Simulation summary

## Cr6BSnSi (space group No. 174)
r²SCAN results
calculated bandgap: 0.0 eV

## NbSiC2 (space group P3m1), -0.8% biaxial strain in the (0001) plane
GGA-PBEsol results
calculated bandgap: 0.0 eV

## β-NaFeO2-type zinc germanium dinitride, (001) plane strained biaxially by +2%
GGA-PBEsol results
calculated bandgap: 1.5 eV
measured: unstrained ZnGeN2 (Pna21): band gap = 3.2 eV (powder, diffuse reflectance at room temperature)

## CaZn3O4 (space group No. 42), I-42m-ordered
HSE06@PBE results
calculated bandgap: 3.2 eV